Compound & Space group & Theory & Remark & Highest Γ-point phonon frequency [cm⁻¹] & measured \\
\hline
wurtzite indium monoarsenide & P6$_3$mc & PET-OMAD-S+D3(BJ) (machine-learned potential) & without LO-TO splitting & 219 & InAs (P63mc): highest zone-centre phonon = 217.2 cm⁻¹ (nanostructure, 78 K, Raman scattering) \\